Calculated properties

wurtzite MgTe in No. 186 | r²SCAN+rVV10 | mean atomic volume: 33 Å^3/atom [experiment: volume 33.00 Å³/atom (diffraction)]
triclinic ZrScCoO$_{5}$ in No. 2 | r²SCAN+U | mean atomic volume: 11 Å^3/atom
tetragonal BePdMn in No. 123 | r²SCAN | mean atomic volume: 12 Å^3/atom
monoclinic VLaF$_{7}$ in No. 4 | r²SCAN+U+rVV10 | ΔH$_{f}$: -3.7 eV/atom
antiperovskite Er3InC in Pm-3m | r²SCAN | ΔH$_{f}$: -0.7 eV/atom
Cu2ZrRuO6 in P1 | r²SCAN | ρ$_{calc}$: 6.27 g cm⁻³ | energy above the convex hull of competing phases: 65 meV atom⁻¹ | cohesive energy (E$_{coh}$): 5.41 eV/atom | density of states at the Fermi level: 0.09 per eV per atom
Fe8 Si4 Tm1 in I4/mmm | r²SCAN | mean atomic volume: 13 Å^3/atom
tetragonal CuAgI$_{2}$ in No. 122 | r²SCAN+rVV10 | mean atomic volume: 30 Å^3/atom
orthorhombic MoLaO$_{3}$ in No. 62 | r²SCAN | ΔH$_{f}$: -2.8 eV/atom
rhombohedral Al$_{2}$CO in No. 166 | HSE06 | calculated minimum direct energy gap: 1.76 eV
tetragonal Ti$_{5}$ZrSb$_{2}$ in No. 115 | PBEsol | net magnetic moment μ: 0.0 μB/atom
rhombohedral Al$_{2}$MnMgO$_{6}$ in No. 148 | r²SCAN | mean atomic volume: 9 Å^3/atom
tetragonal VNi$_{2}$Te$_{2}$ in No. 99 | r²SCAN | bulk modulus B: 73 GPa
HfTaW2 in P3m1 | r²SCAN | mean atomic volume: 18 Å^3/atom
cubic InSc$_{3}$O$_{6}$ in No. 206 | r²SCAN | ΔH$_{f}$: -3.3 eV/atom
orthorhombic CaSr$_{4}$Si$_{2}$ in No. 62, nonmagnetic calculation | r²SCAN | mean atomic volume: 42 Å^3/atom
Ga2MoO5 in P2/c | r²SCAN | ρ$_{calc}$: 6.20 g cm⁻³ | energy above the convex hull of competing phases: 161 meV atom⁻¹ | cohesive energy (E$_{coh}$): 5.12 eV/atom
La3CuO5 in P-1 | r²SCAN+rVV10 | calculated bandgap energy: 2.4 eV
hexagonal Sc$_{3}$N in No. 194 | r²SCAN (remark: the magnetic order is undecided) | largest atomic magnetic moment: 0.45 μB | saturation magnetic polarisation J$_{s}$: 0.17 T | spin polarization ratio at the Fermi energy (absolute value): 13 % | E(lowest non-FM order) − E(FM): 0.0 meV per magnetic atom
orthorhombic FeY in No. 62, (001) surface, nonmagnetic calculation | PBEsol | specific surface energy: 1.6 J/m^2
tetragonal Mg$_{2}$SrGe in No. 129 | r²SCAN | net magnetic moment μ: 0.0 μB/atom
monoclinic Na$_{3}$NiAsO$_{7}$C in No. 11 | HSE06 | calculated bandgap energy: 5.2 eV
monoclinic Al$_{2}$Mg$_{2}$O$_{5}$ in No. 12 | r²SCAN | ΔH$_{f}$: -3.1 eV/atom
Mn2VS4 in C2/m | r²SCAN+rVV10 (remark: the magnetic order is undecided) | net magnetic moment μ: 1.0 μB/atom